## InSe (Pnnm, No. 58)
LDA results
volume: 24.9 Å³/atom

## Ga₃P₂As (I-4m2, No. 119), V_As⁰, 30-atom cell, chemical potentials of the pure elements
rSCAN results
remark: doubtful: it includes the strain energy of another functional's geometry
formation energy: 3.10 eV

## zinc-blende GaP (F-43m), (110) surface, 9.6 Å film
PBE+SOC results
electron affinity: 4.38 eV
observed: electron affinity = 3.74 eV ((110) face, photoemission ionisation energy less the band gap)

## HfSiO₄ (Cmmm, No. 65), (010) surface plane, film thickness 6.6 Å
PBEsol results
remark: doubtful: it includes the strain energy of another functional's geometry
surface energy: 1.21 J/m2

## R8 Si (R-3), (10-11) surface, 15.1 Å film, hydrogen-capped
PET-OMat-S (machine-learned potential) results
surface energy relative to the bulk and H2 molecules: 0.047 J/m²

## KCdSb (P4/nmm), (100) surface, 4.8 Å film
r²SCAN results
electron affinity: 2.07 eV

## SnSi₅Ge₅C (Cm, No. 8)
PET-OMat-S (machine-learned potential) results
bulk modulus: 76 GPa

## Janus SnSSe (P3m1), sheet, 3 layers
PBE results
theoretical band gap: 0.62 eV
observed: SnSSe (alloy, P-3m1): band gap = 1.59 eV (nanostructure, diffuse reflectance)

## ScInN₂ (R-3m, No. 166)
PBEsol results
bulk modulus: 195 GPa

## Ga₄Se₃S (P3m1, No. 156), Sᵢ⁰, -2.4% biaxial (0001) strain, 32-atom supercell, elemental reference states
PBE+D4 results
remark: doubtful: it includes the strain energy of another functional's geometry
formation energy: 1.43 eV

## orthorhombic perovskite BaTiO₃, N_O (next to 2 Ti), site fraction 1/18
PBE results
lattice constant a: 3.989 Å
lattice constant b: 5.845 Å
lattice constant c: 5.879 Å
mean distance from the doped site to its 2 nearest neighbours: 2.033 Å
change in volume per atom: 1.343 %

## ZnSiN₂ (R3m, No. 160), V_N⁰ (next to 1 Si), 28-atom supercell
vdW-DF results
largest spin moment on one atom: 0.233 μB

## TiNiGe₂ (Pmn2₁, No. 31), (010) surface plane, film thickness 11.5 Å
LDA results
theoretical band gap: 0.00 eV

## Al₂O₃ (R3m, No. 160), V_O⁰ (site 2 of 3), 35-atom supercell
r2SCAN+D3(BJ) results
theoretical widest gap near the Fermi level: 3.746 eV
theoretical gap between filled and empty levels: 3.746 eV
observed: undoped Al2O3 (phase not stated): band gap = 8.8 eV

## In₂TeSe (Cm, No. 8), two-dimensional structure, N = 2 layers
PBE+D3(BJ) results
cleavage energy: 0.31 J/m2

## ZrO₂ (Pca2₁, No. 29), (100) surface plane, film thickness 7.9 Å
PBEsol results
ionization energy: 7.34 eV

## Sc3Al2N5 (R-3m), neutral N vacancy (site 3 of 3), 40-atom cell, from the pure elements
PBE results
remark: doubtful: it includes the strain energy of another functional's geometry
formation energy: 3.35 eV

## GeSb₂Se₂Te₂ (R3m, No. 160), Pb_Sb (next to 6 Se), site fraction 1/8
rev-vdW-DF2 results
remark: doubtful: it includes the strain energy of another functional's geometry
substitution energy: -0.54 eV

## AlBNP (R3m, No. 160), Al_P⁰, 28-atom cell, chemical potentials of the pure elements
optB88-vdW results
remark: doubtful: it includes the strain energy of another functional's geometry
formation energy: 4.12 eV

## SnGeSe4, sheet
HSE06 results
electron affinity: 5.37 eV

## Cs₂NaAsO₄ (P2₁/m, No. 11)
PBEsol results
lattice constant a: 6.061 Å
lattice constant b: 6.146 Å
lattice constant c: 8.221 Å

## CoNi3Si4 (R3), Pt substituting for Co, 1 in 4
BLYP results
density of states within about 0.4 eV of the Fermi level: 0.358 states/eV per atom

## MgYGa (P-62m), (10-10) surface, 6.2 Å film
PBEsol results
remark: doubtful: it includes the strain energy of another functional's geometry
surface energy: 1.46 J/m2

## Al₅InAs₃P₃ (P1, No. 1)
revPBE+D3(BJ) results
remark: doubtful: it includes the strain energy of another functional's geometry
formation energy: -0.38 eV/atom

## Al₂Cu (P-3m1, No. 164), Pd_Cu, site fraction 1/9
r²SCAN results
substitution energy: -1.44 eV

## Nb2V2CN3 (Imm2), neutral N vacancy (next to 3 Nb and 3 V), 32-atom cell
r²SCAN results
mean outward shift of the defect site's first shell of neighbours: 0.034 Å
largest shift of a host atom: 0.100 Å

## D019 Ti3Sn (P63/mmc), (0001) surface, 7.0 Å film
PBEsol results
work function: 4.30 eV

## Zr3MoN4 (P-6m2), (11-20) surface, 4.7 Å film
r²SCAN results
work function: 3.72 eV

## CsCrS₂ (R-3m, No. 166)
PBE results
net magnetic moment: 0.75 μB/atom

## bcc Fe (Im-3m, No. 229), (111) surface plane, film thickness 4.1 Å
PBEsol results
net magnetic moment: 2.76 μB/atom

## columbite-type SnO₂, (001) surface plane, film thickness 10.5 Å
HSE06@PBE results
theoretical band gap: 2.14 eV
observed: SnO2 (Pbcn): band gap = 3.74 eV (film, optical transmission)

## In₂PSb (R-3m, No. 166)
PET-OMAD-S (machine-learned potential) results
remark: without LO-TO splitting
highest zone-center phonon frequency: 180 cm-1